Ni in Fm-3m by r²SCAN+rVV10 -> elastic constant C12 179.7 GPa, elastic constant C44 148.9 GPa, largest spin moment on one atom 0.736 μB, Poisson's ratio (Hill average) 0.291, longitudinal speed of sound in a polycrystal 6.310 km/s, transverse speed of sound in a polycrystal 3.424 km/s; vs observed: C12 = 150 GPa (rounded values), C44 = 122 GPa (fcc, single crystal), ordered moment = 0.6 μB (for Ni, reduced to saturation at 0 K), Poisson's ratio = 0.31 (fcc, 298 K), longitudinal speed of sound = 5.63 km/s (293 K, isotropic solid), transverse speed of sound = 3 km/s (isotropic)